Calculated properties

formula & space group & case & experiment & functional & remark & result \\
\hline
C$_4$Ta$_5$V & #164 & - & - & GGA-PBEsol & - & density of states within about 0.2 eV of the Fermi level 0.638 states/eV per atom \\
Co$_3$Fe$_3$Pt$_2$ & #47 & - & - & WC & - & density of states within about 0.2 eV of the Fermi level 1.061 states/eV per atom; spin polarisation near the Fermi level -42.80 %; largest spin moment on one atom 2.705 μB \\
CNNbZr & #123 & - & - & GGA-PBE & - & density of states within about 0.2 eV of the Fermi level 0.362 states/eV per atom; mean Fermi velocity 7.793 10⁵ m/s \\
PSn$_2$ & #141 & +2.25% biaxial (001) strain at constant perpendicular cell length & - & RPBE & - & density of states within about 0.2 eV of the Fermi level 0.392 states/eV per atom \\
Au & Fm-3m & - & shear modulus 27.6 GPa, Young's modulus 78 GPa (isotropic), C11 192.9 GPa (fcc, single crystal, 298 K, adiabatic), C12 162.98 GPa (single crystal, 296.5 K) & revPBE & - & density of states within about 0.2 eV of the Fermi level 0.294 states/eV per atom; mean Fermi velocity 13.26 10⁵ m/s; shear modulus (Hill average) 16.66 GPa; Young's modulus (Hill average) 47.88 GPa; elastic constant C11 140.1 GPa; elastic constant C12 120.0 GPa \\
B1 SSc & - & - & - & DFT-LDA & - & density of states within about 0.2 eV of the Fermi level 0.492 states/eV per atom; mean Fermi velocity 7.644 10⁵ m/s; shear modulus (Hill average) 62.69 GPa; Young's modulus (Hill average) 160.0 GPa; elastic constant C11 293.8 GPa; elastic constant C12 31.67 GPa \\
Al$_4$W & #87 & (100)-plane biaxial strain: +1.2% & - & GGA-PBE & doubtful: the cells may differ in a second way, such as a distortion that only some of them made, so their differences needn't come from the stated change & density of states within about 0.2 eV of the Fermi level 0.444 states/eV per atom; energy relative to the unstrained cell -0.808 meV/atom; mean in-plane stress, positive in tension 0.044 GPa \\
HfMoP2 & Imm2 & -1.6% uniaxial strain along [001] & - & GGA-PBE & - & density of states within about 0.2 eV of the Fermi level 0.185 states/eV per atom; mean Fermi velocity 3.015 10⁵ m/s; energy relative to the unstrained cell 2.545 meV/atom; uniaxial stress, positive in tension -3.123 GPa \\
Al$_3$In$_3$Ni$_4$ & #10 & uniaxial [100] strain of +1.2% & - & PW91 & - & density of states within about 0.2 eV of the Fermi level 0.310 states/eV per atom \\
Mo2Ru3 & P-3m1 & - & - & SCAN & - & density of states within about 0.2 eV of the Fermi level 0.914 states/eV per atom \\
NaGa4 & I4/mmm & - & - & GGA-PBE & - & density of states within about 0.2 eV of the Fermi level 0.249 states/eV per atom; Drude plasma energy (mean over directions) 5.441 eV; Drude plasma energy (in the basal plane) 6.259 eV; Drude plasma energy (along c) 3.236 eV; resistivity times mean free path, ρλ (mean over directions) 17.98 10⁻¹⁶ Ω m²; resistivity times mean free path, ρλ (in the basal plane) 13.76 10⁻¹⁶ Ω m² \\
PtS$_2$SnTe$_2$ & #10 & - & - & DFT-LDA & - & density of states within about 0.2 eV of the Fermi level 0.246 states/eV per atom \\
Ni$_2$O$_2$Se & #109 & at p = 4.5 GPa & - & r2SCAN meta-GGA & - & density of states within about 0.2 eV of the Fermi level 0.614 states/eV per atom; spin polarisation near the Fermi level 38.67 %; largest spin moment on one atom 1.010 μB \\
GaTh & #63 & - & - & r2SCAN meta-GGA & - & density of states within about 0.2 eV of the Fermi level 0.838 states/eV per atom; mean Fermi velocity 3.947 10⁵ m/s; shear modulus (Hill average) 47.12 GPa; Young's modulus (Hill average) 118.3 GPa; Poisson's ratio (Hill average) 0.255; longitudinal speed of sound in a polycrystal 3.837 km/s \\
C$_4$Hf$_3$Nb$_3$ & #156 & at p = 5 GPa & - & LDA (VWN) & - & density of states within about 0.2 eV of the Fermi level 0.506 states/eV per atom \\
AlCo & #198 & uniaxial [001] strain of -1% & - & GGA-PBEsol & - & density of states within about 0.2 eV of the Fermi level 0.769 states/eV per atom; energy relative to the unstrained cell 0.970 meV/atom; uniaxial stress, positive in tension -2.619 GPa \\